Computed values

DFT-PBEsol run on GaAlS3 [R3c] finished: volume = 17.5 Å3/atom
DFT (LDA) run on AlInN3Sc [P3m1], neutral In(Al), relative to the pure elements, supercell of 24 atoms finished: defect formation enthalpy ΔH_f = 3.31 eV
DFT-PBEsol run on HfN2Nb [P-6m2] finished: cell parameter a = 3.023 Å, lattice constant c = 5.485 Å, calculated density = 11.46 g/cm³, mean NN distance = 2.209 Å, average distance between Hf and its 6 nearest neighbours = 2.242 Å
DFT-PBE run on ordered Zr0.5Ti0.5O2 [I-4m2], (100) slab, 3.9-Å-thick slab finished: EA = 3.65 eV
DFT-PBEsol run on ordered Ba0.5Sr0.5Zr0.5Ti0.5O3 [I-4], Hf(Zr), 1/4 substitution finished: cell parameter a = 5.704 Å, lattice constant c = 8.112 Å, average of the 6 shortest interatomic distances from the doping site = 2.071 Å, relative variation of the volume per atom = -0.281 %
optB88-vdW run on AsCdPSn [R3m] finished: calculated bandgap energy = 0.00 eV
DFT-PBEsol run on HfTa7C5 [R3m] finished: volume = 13.1 Å3/atom
DFT (LDA) run on MoSeS (molybdenum sulfide selenide) [P-3m1], neutral S(Mo) (next to 6 Se), relative to the pure elements, supercell of 36 atoms (remark: doubtful: it includes the strain energy of another functional's geometry) finished: defect formation enthalpy ΔH_f = 5.35 eV
DFT-PBEsol run on FePd [P63/mmc] finished: net magnetic moment μ = 1.59 μ_B/atom [experiment: Fe0.5Pd0.5 (alloy, Fm-3m): saturation moment per atom 1.604 μB]
PBE+D3(BJ) run on ZrSnSSe3 [Cm], sheet, 1 layer finished: mean NN distance = 2.630 Å, thickness between the outermost atoms = 3.542 Å, cell parameter a = 3.762 Å, b = 13.01 Å
PET-OMAD-S (machine-learned potential) run on In2PSb [R-3m], (11-20) surface, 8.0 Å film finished: E_surf = 0.60 J/m2
MACE-MPA-0+D3(BJ) (machine-learned potential) run on NbReS6W [Cm] finished: G_VRH = 30.44 GPa, Hill-averaged Young's modulus = 77.77 GPa, Poisson's ratio ν_H in the Hill approximation = 0.277
DFT-PBE run on AgCuILiS3Te [P1] finished: calculated density = 4.437 g/cm³, mean NN distance = 2.432 Å, cell parameter a = 5.822 Å, b = 5.864 Å, lattice constant c = 5.888 Å, average distance between Li and its 4 nearest neighbours = 2.594 Å
r2SCAN+D3(BJ)-ATM run on AlGa2Sb3 [C2221], (110) slab, 17.4-Å-thick slab finished: EA = 4.07 eV
DFT-PBEsol run on PtTe [R-3m], Br(Te), (0001)-oriented, in-plane biaxial strain of +1%, 1 of 14 sites doped finished: substitutional energy = 0.46 eV
DFT-PBE run on Mg4SiGe3N8 [P1] finished: m_h* (harmonic average over directions) = 1.809 m₀, mixing energy relative to MgGeN2 and MgSiN2 in the Pna21 structure = 4.134 meV atom⁻¹
DFT-PBEsol run on AlCuNb2 [Pmmm], Zn(Cu), 25% Zn doping, +1% biaxial strain in the (001) plane ({100} in the parent tetragonal cell) finished: cell parameter a = 2.851 Å, b = 4.031 Å, lattice constant c = 5.477 Å, average of the 12 shortest interatomic distances from the doping site = 2.819 Å, relative variation of the volume per atom = 0.969 %
DFT-PBEsol run on body-centered cubic tantalum metal, (110) slab, 13.9-Å-thick slab finished: E_surf = 2.62 J/m2 [experiment: Ta (bcc, Im-3m): mean surface energy 2.8 J/m²]
DFT-PBEsol run on Ag2Sr [Imma], (110) slab, 10.1-Å-thick slab finished: electronic DOS in a window of about ±0.2 eV centered on the Fermi energy = 0.458 states/eV per atom
HSE06@PBE run on BBe2CsF2O3 [R32], neutral Vac(F), cell size N_atoms = 36 finished: calculated largest gap near E_F = 5.777 eV, calculated HOMO-LUMO gap = 1.366 eV, net magnetic moment of the simulation cell (spin only) = 1 Bohr magnetons, largest on-site spin moment = 0.063 Bohr magnetons [experiment: undoped BBe2CsF2O3 (R32): optical gap 8.23 eV (UV absorption edge)]
DFT-HSE06 run on orthorhombic GeS [Pnma] finished: calculated minimum vertical band gap = 1.824 eV [experiment: smallest direct gap 1.7 eV (single crystal, 20 K, photoreflectance)]
vdW-DF-cx run on GaN (gallium(III) nitride), (10-10) slab, 5.5-Å-thick slab finished: EA = 3.73 eV [experiment: electron affinity 4.06 eV ((10-10) face, scanning tunnelling spectroscopy in vacuum)]
SevenNet-0 (machine-learned potential) run on GdP2Pd2 [I4/mmm], Li(Pd), 1/10 substitution finished: substitutional energy = -0.32 eV
DFT-PBE run on IK2MnP [Ima2], neutral P(Mn), cell size N_atoms = 30 (remark: not the ground state) finished: average outward displacement of the defect's nearest neighbors = -0.181 Å, largest displacement of a host atom = 0.618 Å
DFT-PBE run on NbSe4W [P-6m2], neutral Vac(Se) (next to 3 Nb), relative to the pure elements, supercell of 24 atoms (remark: doubtful: it includes the strain energy of another functional's geometry) finished: defect formation enthalpy ΔH_f = 1.99 eV
PBE+rVV10L run on L10 MnGa [P4/mmm], (101) surface, 8.7 Å film finished: net magnetic moment μ = 1.41 μ_B/atom
DFT-PBE run on PbSiGe2 [P-4m2] finished: electronic DOS in a window of about ±0.4 eV centered on the Fermi energy = 0.122 states/eV per atom
DFT-PBE run on Al2NP [R3m], (11-20) slab, 5.2-Å-thick slab finished: EA = 4.36 eV
PBE+D3(BJ) run on 3R-molybdenum diselenide, atomically thin sheet, 5 ML finished: cleavage energy E_cl = 0.57 J/m2
HSE06@PBE run on rutile magnesium fluoride [P42/mnm], (100) slab, 6.9-Å-thick slab finished: calculated bandgap energy = 8.70 eV [experiment: bulk MgF2 (P42/mnm): band gap 12.0 eV]
PET-OMAD-S (machine-learned potential) run on GeLiNaS4Sr [I-4] (remark: doubtful: the cell and its end members may not have kept one structure) finished: mixing energy relative to Li2SrGeS4 and Na2SrGeS4 in the I-42m structure = -4.815 meV atom⁻¹
PBE+D3(BJ) run on ordered In0.75Ga0.25Sb0.5P0.5 [Amm2] finished: largest normal-mode wavenumber at the simulation cell's Brillouin-zone center = 302.0 cm^-1, mixing energy relative to In3GaSb4 and In3GaP4 in the Amm2 structure = 55.67 meV atom⁻¹